DFT results

- CoCu5 (space group P4/mmm): MACE-MPA-0 (machine-learned potential) volume 11.9 Å³/atom
- MoCoCu2 (space group Amm2), +2% uniaxial strain along [100]: SevenNet-0 (machine-learned potential) volume 12.7 Å³/atom
- Zr2SrBaO6 (space group Fm-3m, cubic): GGA-PBEsol electron effective mass 0.48 m_e
- CrNa3Rb2O4 (space group Ibam, orthorhombic): r²SCAN largest spin moment on one atom 2.740 μB
- Mn2Zr3Si3 (space group Amm2, orthorhombic): GGA-PBE lattice constant a 5.584 Å, lattice constant b 12.97 Å, lattice constant c 7.747 Å
- GeSi3 (space group P3m1, trigonal), under 2 GPa: GW (G₀W₀@LDA) calculated band gap 0.81 eV
- indium(III) telluride (space group R-3m, rhombohedral), under 4.5 GPa: PBE+D3(BJ) volume 27.6 Å³/atom [observed: In2Te3 (F-43m) at ambient pressure: volume 35.18 Å³/atom (diffraction)]
- Ru2PbBaO6 (space group P42/mcm, tetragonal): HSE magnetic moment 0.40 μB/atom
- NbZrHf2O8 (space group Pmm2, orthorhombic), ε_biax = -1.2% in the (010) plane: MACE-MPA-0 (machine-learned potential) energy relative to the unstrained cell 2.848 meV/atom, mean in-plane stress, positive in tension -3.439 GPa
- hcp Pd (space group P63/mmc): GGA-PBEsol (remark: without LO-TO splitting) highest zone-center phonon 224 cm-1
- NbLi7O6 (space group R3, rhombohedral): r²SCAN calculated smallest direct gap 4.522 eV
- SnTiPb2O6 (space group Pmm2, orthorhombic): GW (G₀W₀@PBE) calculated smallest direct gap 3.349 eV
- FeNi2Co (space group P4/mmm, tetragonal): r²SCAN magnetic moment 1.52 μB/atom
- ScIn2AlN4 (space group P-42m): r²SCAN bulk modulus 157 GPa
- NaCl-type tin selenide, constrained to the PbSe lattice: LDA longitudinal speed of sound in a polycrystal 3.813 km/s, transverse speed of sound in a polycrystal 2.251 km/s, elastic Debye temperature 243.9 K [observed: unstrained SnSe (Pnma): transverse speed of sound 1250 m/s (ultrasonic pulse echo); unstrained SnSe (orthorhombic, Pnma): Debye temperature 210 K (80 K); unstrained SnSe (α, Pnma): longitudinal speed of sound 2717 m/s]
- AlGa6As7 (space group R3m, rhombohedral), +1.5% [1-100] uniaxial strain: GGA-PBEsol electron effective mass 0.03 m_e